Calculated properties

PtPdSi in F4̄3m, fixed PtCoSi cell
functional: PET-OMat-S (machine-learned potential)
longitudinal speed of sound in a polycrystal: 5.556 km/s
transverse speed of sound in a polycrystal: 2.255 km/s
elastic Debye temperature: 315.7 K

lead(II) sulfide (PbS) in Fm3̄m, fixed PbSe cell
functional: PET-OMAD-S (machine-learned potential)
longitudinal speed of sound in a polycrystal: 3.075 km/s
transverse speed of sound in a polycrystal: 1.759 km/s
elastic Debye temperature: 190.7 K
lab value: unstrained PbS (Fm-3m): longitudinal speed of sound = 3.75 km/s (298 K), Debye temperature = 228 K; unstrained PbS (NaCl type, Fm-3m): transverse speed of sound = 1910 m/s

In₃P₂As in P6₃mc
functional: LDA
longitudinal speed of sound in a polycrystal: 4.579 km/s
transverse speed of sound in a polycrystal: 2.460 km/s
elastic Debye temperature: 277.3 K

zirconium silicate (ZrSiO₄) in F4̄3m
functional: SevenNet-0 (machine-learned potential)
longitudinal speed of sound in a polycrystal: 7.936 km/s
transverse speed of sound in a polycrystal: 3.022 km/s
elastic Debye temperature: 353.8 K
lab value: ZrSiO4 (zircon, I41/amd): Debye temperature = 725 K (derived from elastic constants); ZrSiO4 (zircon, metamict): longitudinal speed of sound = 8.308 km/s (single crystal, 298 K, metamict (radiation-damaged), Hill average from single-crystal elastic constants, ultrasonic pulse), transverse speed of sound = 4.479 km/s (single crystal, 298 K, metamict (radiation-damaged), Hill average from single-crystal elastic constants, ultrasonic pulse)

Al4As3Sb in Cm
functional: PBEsol
longitudinal speed of sound in a polycrystal: 5.393 km/s
transverse speed of sound in a polycrystal: 2.998 km/s
elastic Debye temperature: 343.1 K

BAl2PAs2 in Imm2
functional: PBE
longitudinal speed of sound in a polycrystal: 6.675 km/s
transverse speed of sound in a polycrystal: 3.917 km/s
elastic Debye temperature: 483.3 K

nickel(II) oxide (NiO) in Fm3̄m
functional: PET-OMat-S (machine-learned potential)
remark: not the ground state
longitudinal speed of sound in a polycrystal: 6.720 km/s
transverse speed of sound in a polycrystal: 3.698 km/s
elastic Debye temperature: 580.8 K
lab value: longitudinal speed of sound = 6.58 km/s (298 K), transverse speed of sound = 3.68 km/s (293 K), Debye temperature = 595 K (single crystal, calorimetric, low-temperature specific heat)

Cs₂CdPbF₆ in Fm3̄m
functional: PET-MAD-S 1.6 (machine-learned potential)
longitudinal speed of sound in a polycrystal: 3.724 km/s
transverse speed of sound in a polycrystal: 1.932 km/s
elastic Debye temperature: 237.2 K

cubic perovskite rubidium tin iodide
functional: PET-OMAD-S (machine-learned potential)
longitudinal speed of sound in a polycrystal: 2.330 km/s
transverse speed of sound in a polycrystal: 1.227 km/s
elastic Debye temperature: 114.3 K

antifluorite Mg2Ge in Fm-3m
functional: PBEsol
longitudinal speed of sound in a polycrystal: 5.934 km/s
transverse speed of sound in a polycrystal: 3.707 km/s
elastic Debye temperature: 437.6 K
lab value: Debye temperature = 492 K (from elastic constants measured by sound velocities at 80-300 K)

SnZrO3 in Pm-3m
functional: PET-OMAD-S (machine-learned potential)
longitudinal speed of sound in a polycrystal: 6.533 km/s
transverse speed of sound in a polycrystal: 3.445 km/s
elastic Debye temperature: 475.3 K

lead telluride (PbTe) in Fm3̄m, at a pressure of 4 GPa
functional: PET-OMat-S (machine-learned potential)
longitudinal speed of sound in a polycrystal: 3.022 km/s
transverse speed of sound in a polycrystal: 1.536 km/s
elastic Debye temperature: 160.6 K
lab value: PbTe (NaCl type, Fm-3m) at ambient pressure: longitudinal speed of sound = 2900 m/s; PbTe (rock salt, Fm-3m) at ambient pressure: Debye temperature = 130 K (300 K); PbTe (rock-salt, Fm-3m) at ambient pressure: transverse speed of sound = 1610 m/s (ultrasonic)

NiCu₃ in Pm3̄m
functional: PW91
longitudinal speed of sound in a polycrystal: 5.049 km/s
transverse speed of sound in a polycrystal: 2.393 km/s
elastic Debye temperature: 355.0 K

Li₂InPb in Fm3̄m
functional: PET-OMat-S (machine-learned potential)
longitudinal speed of sound in a polycrystal: 2.708 km/s
transverse speed of sound in a polycrystal: 1.491 km/s
elastic Debye temperature: 179.3 K

cubic perovskite yttrium orthoaluminate
functional: r2SCAN
longitudinal speed of sound in a polycrystal: 8.854 km/s
transverse speed of sound in a polycrystal: 5.321 km/s
elastic Debye temperature: 813.9 K
lab value: YAlO3 (perovskite structure, Pnma): longitudinal speed of sound = 8.12 km/s (polycrystal), transverse speed of sound = 4.57 km/s (polycrystal)

gallium antimonide (GaSb) in F4̄3m, fixed InSb cell
functional: PET-MAD-S 1.6 (machine-learned potential)
longitudinal speed of sound in a polycrystal: 3.568 km/s
transverse speed of sound in a polycrystal: 2.359 km/s
elastic Debye temperature: 235.1 K
lab value: unstrained GaSb (sphalerite, F-43m): Debye temperature = 265.5 K (from elastic constants, from elastic moduli, at 0 K)

Al3PAs2 in Cm
functional: GFN1-xTB (tight binding)
longitudinal speed of sound in a polycrystal: 5.736 km/s
transverse speed of sound in a polycrystal: 3.068 km/s
elastic Debye temperature: 366.9 K

LiIrIn₂ in Fm3̄m
functional: PET-MAD-S 1.6 (machine-learned potential)
longitudinal speed of sound in a polycrystal: 3.961 km/s
transverse speed of sound in a polycrystal: 2.013 km/s
elastic Debye temperature: 261.3 K

LaIn₃ in Pm3̄m
functional: CHGNet 0.3.0 (machine-learned potential)
longitudinal speed of sound in a polycrystal: 2.610 km/s
transverse speed of sound in a polycrystal: 0.671 km/s
elastic Debye temperature: 75.52 K
lab value: Debye temperature = 170 K (AuCu3 type, calorimetric, fit to heat capacity over 7-300 K)

Ba₂PbTiO₆ in Fm3̄m
functional: SevenNet-l3i5 (machine-learned potential)
longitudinal speed of sound in a polycrystal: 5.830 km/s
transverse speed of sound in a polycrystal: 3.300 km/s
elastic Debye temperature: 445.6 K

indium monosulfide (InS) in Fm3̄m
functional: SevenNet-l3i5 (machine-learned potential)
longitudinal speed of sound in a polycrystal: 3.650 km/s
transverse speed of sound in a polycrystal: 1.854 km/s
elastic Debye temperature: 218.9 K

rock-salt SnS in Fm-3m
functional: RPBE
longitudinal speed of sound in a polycrystal: 4.292 km/s
transverse speed of sound in a polycrystal: 2.474 km/s
elastic Debye temperature: 276.8 K
lab value: SnS (Pnma): longitudinal speed of sound = 3715 m/s (ultrasonic pulse echo), transverse speed of sound = 1701 m/s (ultrasonic pulse echo); SnS (phase not stated): Debye temperature = 270 K (80 K)

Lu₂HgS₄ in Fd3̄m
functional: MACE-MPA-0 (machine-learned potential)
longitudinal speed of sound in a polycrystal: 3.689 km/s
transverse speed of sound in a polycrystal: 1.788 km/s
elastic Debye temperature: 204.5 K

lithium zinc nitride (LiZnN) in P4̄3m
functional: PBE
longitudinal speed of sound in a polycrystal: 6.386 km/s
transverse speed of sound in a polycrystal: 3.771 km/s
elastic Debye temperature: 570.2 K

MgAg₃ in Pm3̄m, fixed MgPd₃ cell
functional: EAM (force field)
longitudinal speed of sound in a polycrystal: 5.038 km/s
transverse speed of sound in a polycrystal: 2.415 km/s
elastic Debye temperature: 320.8 K

zinc-blende nickel mononitride
functional: PET-OMat-S (machine-learned potential)
longitudinal speed of sound in a polycrystal: 6.219 km/s
transverse speed of sound in a polycrystal: 1.745 km/s
elastic Debye temperature: 274.6 K

antiperovskite Ca3NBi in Pm-3m
functional: MACE-MPA-0 (machine-learned potential)
longitudinal speed of sound in a polycrystal: 4.664 km/s
transverse speed of sound in a polycrystal: 2.870 km/s
elastic Debye temperature: 327.6 K

bcc iron
functional: SevenNet-0 (machine-learned potential)
longitudinal speed of sound in a polycrystal: 4.593 km/s
transverse speed of sound in a polycrystal: 2.627 km/s
elastic Debye temperature: 384.8 K
lab value: longitudinal speed of sound = 6 km/s (polycrystal, Armco iron, commercial purity), transverse speed of sound = 3224 m/s, or 3.224 km/s (293 K), Debye temperature = 467 K (α, bcc)

Pb₂TiReO₆ in Fm3̄m
functional: MACE-MPA-0 (machine-learned potential)
longitudinal speed of sound in a polycrystal: 4.998 km/s
transverse speed of sound in a polycrystal: 2.354 km/s
elastic Debye temperature: 335.4 K

SrSn₃Te₄ in Pm3̄m
functional: SevenNet-0 (machine-learned potential)
longitudinal speed of sound in a polycrystal: 3.342 km/s
transverse speed of sound in a polycrystal: 1.831 km/s
elastic Debye temperature: 185.3 K

GaAs in Fm-3m, on the lattice of InAs
functional: GFN1-xTB (tight binding)
longitudinal speed of sound in a polycrystal: 3.954 km/s
transverse speed of sound in a polycrystal: 1.786 km/s
elastic Debye temperature: 222.8 K
lab value: unstrained GaAs (F-43m): longitudinal speed of sound = 5150 m/s, transverse speed of sound = 3.35 km/s (single crystal, 300 K, piezoelectrically active shear mode), Debye temperature = 360 K (effective value at 300 K)

RbLiTa₂O₆ in Fm3̄m
functional: MACE-MPA-0+D3(BJ) (machine-learned potential)
longitudinal speed of sound in a polycrystal: 6.936 km/s
transverse speed of sound in a polycrystal: 4.018 km/s
elastic Debye temperature: 567.9 K